Simulation summary

Crystal & Symmetry & Method & Calculated band gap [eV] & measured \\
\hline
MgZr$_{6}$O$_{12}$ & R$\bar{3}$ & r2SCAN & 0.00 & - \\
lead(II) iodide & I4$_{1}$/amd & HSE06 & 2.39 & PbI2 (P-3m1): band gap = 2.34 eV (298 K) \\
RbLiCuPO4 & P32 & r2SCAN & 3.20 & - \\
TiWFe$_{4}$BeSi & I4$_{1}$md & HSE06 & 1.09 & - \\
BePtBr$_{6}$ & Cm & HSE06 & 1.38 & - \\
Zr$_{9}$Al$_{8}$C$_{6}$ & P$\bar{3}$ & r2SCAN & 0.00 & - \\
RbCa2La2BiFe2TiO12 & P-1 & r2SCAN & 1.05 & - \\
BiGeTe$_{2}$ & P$\bar{3}$m1 & HSE06 with spin-orbit coupling & 0.00 & - \\
KMg$_{2}$Be$_{5}$P$_{5}$ & P6$_{3}$/mmc & r2SCAN+rVV10 & 0.00 & - \\
InAs$_{3}$O$_{9}$ & P6$_{3}$/m & r2SCAN & 3.37 & - \\
cesium dititanate & C2/m & r2SCAN & 3.91 & - \\
SrBiO$_{3}$ & P4$_{2}$/n & r2SCAN & 0.66 & - \\
cubic AuCu3Te2 & I4132, No. 214 & r2SCAN+rVV10 & 0.00 & - \\
ordered BiHf$_{12.5}$Zr$_{6.5}$Ge$_{6}$O$_{52}$ & I$\bar{4}$ & HSE06 & 2.23 & - \\
ordered CaSe$_{0.75}$S$_{0.25}$ & Pm$\bar{3}$m & G0W0 with spin-orbit coupling & 3.97 & - \\
Ba$_{2}$NiPtO$_{6}$ & P$\bar{3}$m1 & r2SCAN+U & 1.33 & - \\
LiTaO2 & P63/mmc & r2SCAN & 2.13 & - \\
NaAg$_{2}$Mg$_{2}$Ga$_{3}$S$_{8}$ & P$\bar{4}$ & HSE06 & 2.96 & - \\
MoIr$_{5}$Pt$_{3}$ & P4$_{2}$/mcm & r2SCAN & 0.00 & - \\
NiSi$_{5}$P$_{4}$ & I$\bar{4}$ & HSE06 & 0.74 & - \\
Ag2Ta4O11 & C2/c & r2SCAN & 2.19 & Ag2Ta4O11 (R-3c): band gap = 3.9 eV (powder) \\
InBAs$_{2}$ & I$\bar{4}$2d & HSE06 & 1.29 & - \\
ordered Sn$_{0.5}$Ge$_{0.5}$F$_{3}$ & R$\bar{3}$ & r2SCAN & 4.58 & - \\
La$_{2}$AgPO$_{2}$ & P6$_{3}$/mmc & an optimally tuned hybrid with spin-orbit coupling & 1.08 & - \\